Simulation summary

Task: estimate the PBEsol result for LiCaSb (P4/nmm) (+1% biaxial strain in the (001) plane).
Answer: volume per atom 24.6 A^3/atom

Q: What does PBEsol give for LaPtZnGa (R3m)?
A: The density ρ is 9.312 g/cm^3, the ⟨d_NN⟩ is 2.686 Å, the unit-cell edge length a is 4.425 Å, the unit-cell edge length c is 14.80 Å and the mean La-site bond distance (CN = 11) is 3.164 Å.

Q: What does PBE give for α-CsPbI3 (Pm-3m)?
A: The formation energy per atom is -1.13 eV per atom.
In the lab, CsPbI3 (Pnma) shows a formation enthalpy of -538.9 kJ/mol (solution calorimetry in DMSO).

Task: estimate the LDA+U result for Li2MnFeO4 (P2) (+1.5% uniaxial strain along [010]).
Answer: net magnetization 0.00 μB/atom

Task: estimate the PBE result for potassium carbonate (P63/mmc).
Answer: unit-cell edge length a 5.787 Å, unit-cell edge length c 7.135 Å, density ρ 2.218 g/cm^3, ⟨d_NN⟩ 1.807 Å, d_min(K–first shell) 2.707 Å and maximum first-shell bond length around potassium 2.917 Å
As measured, it has a = 5.7, c = 7.31 Å (α, 823 K). As measured, K2CO3 (monoclinic, P21/c) has a density of 2.43 g/cm³ (given as specific gravity).

Q: What does WC give for dimanganese phosphide (P-62m) (no spin) (remark: doubtful: it includes the strain energy of another functional's geometry)?
A: The energy referenced to the solution from a ferromagnetic initial guess is 81.86 meV per Mn atom.

Task: estimate the PBEsol result for Fe2Co3Ni3 (P-4m2) (-1.6% biaxial strain in the (001) plane).
Answer: unit-cell edge length a 3.449 Å, unit-cell edge length c 7.017 Å, density ρ 9.242 g/cm^3, ⟨d_NN⟩ 2.439 Å, d_min(Co–first shell) 2.439 Å and maximum first-shell bond length around cobalt 2.467 Å

Task: estimate the LAK result for lithium fluoride (Pm-3m) (at 6 GPa).
Answer: volume per atom 7.5 A^3/atom
When LiF (Fm-3m) at ambient pressure is measured, the volume is 8.17 Å³/atom (diffraction).

Task: estimate the PBE result for VFeNiSi (I-4m2).
Answer: formation energy per atom -0.39 eV per atom

Task: estimate the PBEsol result for CdInAlO4 (R3m) (-2% uniaxial strain along [11-20]) (remark: doubtful: the differences between the cells may be largely numerical noise or rounding).
Answer: harmonic average of the effective mass of holes over crystal directions 2.441 mₑ

Q: What does PBEsol give for ordered In0.25Al0.75Sb0.25As0.75 (Cm)?
A: The lowest q = 0 optical phonon frequency ν_opt (minus sign if imaginary) is 65.17 cm⁻¹.

Q: What does GFN1-xTB (tight binding) give for titanium dioxide(B) (C2/m) (-1.5% uniaxial strain along [010])?
A: The harmonic average of the effective mass of holes over crystal directions is 2.803 mₑ, the strain energy is 1.371 meV per atom and the stress along the uniaxial loading direction (positive for tension) is -2.768 GPa.
Experimentally, unstrained TiO2 (anatase, I41/amd) has a hole mass of 0.8 m_e.

Q: What does GFN1-xTB (tight binding) give for CaF2-type cobalt disilicide (-4.5% biaxial strain in the (001) plane)?
A: The volume per atom is 13.5 A^3/atom.
Experimentally, unstrained CoSi2 (Fm-3m) has a volume of 12.87 Å³/atom (diffraction).

Task: estimate the HSE06@PBE result for HfSnO4 (P2/c).
Answer: calculated E_g^dir 5.214 eV

Task: estimate the PBEsol result for ordered PbZr0.5Hf0.5O3 (P4/mmm).
Answer: volume per atom 14.0 A^3/atom

Q: What does MACE-MPA-0 (machine-learned potential) give for ordered In0.5Ga0.5As (P3m1) (remark: without LO-TO splitting)?
A: The highest-frequency Γ mode without LO–TO splitting is 234 cm⁻¹.

Q: What does PBE give for ordered Sn0.5Ge0.5O2 (Cmmm) (+1% uniaxial strain along [001])?
A: The strain energy is 0.993 meV per atom and the stress along the uniaxial loading direction (positive for tension) is 2.908 GPa.

Q: What does PBE+U give for magnesium titanate (P4mm) (at 5 GPa)?
A: The volume per atom is 12.1 A^3/atom.
Experimentally, MgTiO3 (R-3) at ambient pressure has a volume of 10.26 Å³/atom (diffraction).

Q: What does PBEsol give for V6FeAu (Pm-3) (+1.2% shear strain between [110] and [001])?
A: The calculated energy gap is 0.00 eV.

Q: What does PBEsol give for La3YO6 (Cm) (+1% biaxial strain in the (001) plane)?
A: The unit-cell edge length a is 13.76 Å, the lattice parameter b is 3.897 Å, the unit-cell edge length c is 6.593 Å, the density ρ is 6.444 g/cm^3, the ⟨d_NN⟩ is 2.331 Å and the d_min(Y–first shell) is 2.205 Å.

Task: estimate the PBEsol result for half-Heusler CoMnSb.
Answer: Debye temperature from elastic constants 360.2 K

Q: What does EAM (force field) give for L12 Ni3Pt (Pm-3m)?
A: The polycrystalline P-wave velocity is 4.757 km s⁻¹, the transverse sound velocity v_t of the polycrystalline aggregate is 2.283 km s⁻¹ and the Debye temperature from elastic constants is 339.0 K.

Task: estimate the PBE+D3(BJ) result for Al4TeSeS2 (P3m1).
Answer: density ρ 3.240 g/cm^3, ⟨d_NN⟩ 2.440 Å, unit-cell edge length a 3.726 Å, unit-cell edge length c 32.27 Å and mean Al-site bond distance (CN = 4) 2.474 Å

Task: estimate the r²SCAN+D3(BJ) result for H12CuSnN2O6 (P-1) (+1.5% biaxial strain in the (100) plane).
Answer: calculated energy gap 1.66 eV

Q: What does r²SCAN give for CaPd2Ge2 (I4/mmm) (+3% biaxial strain in the (001) plane, other dimensions held)?
A: The ⟨d_NN⟩ is 2.704 Å, the d_min(Ge–first shell) is 2.536 Å and the maximum first-shell bond length around germanium is 2.606 Å.

Task: estimate the PBEsol result for Co4NiAl5 (P4/m) (remark: doubtful).
Answer: volume per atom 11.4 A^3/atom

Task: estimate the MACE-MPA-0 (machine-learned potential) result for a 2D form of iron(II) bromide.
Answer: average in-plane Young's modulus Y_2D 27.72 N/m

Q: What does revTPSS give for ordered Ta0.125Nb0.875C (Fmm2)?
A: The volume per atom is 11.5 A^3/atom.

Task: estimate the LDA result for wurtzite aluminum antimonide (-1.5% uniaxial strain along [0001]).
Answer: calculated energy gap 0.80 eV
Measurements on unstrained AlSb (zincblende, F-43m) find a band gap of 1.63 eV.

Q: What does SevenNet-0 (machine-learned potential) give for Na2YS2F (Cmmm)?
A: The isotropic shear modulus μ (Hill approximation) is 21.96 GPa, the Young's modulus (Voigt–Reuss–Hill average) is 57.96 GPa, the Poisson's ratio (Hill) is 0.319, the polycrystalline P-wave velocity is 5.482 km s⁻¹, the transverse sound velocity v_t of the polycrystalline aggregate is 2.824 km s⁻¹ and the Debye temperature from elastic constants is 336.5 K.

Task: estimate the PBE result for Hf10V3Ge (P63/mmc).
Answer: volume per atom 20.2 A^3/atom

Task: estimate the r²SCAN result for VReS4 (P-6m2).
Answer: calculated energy gap 0.00 eV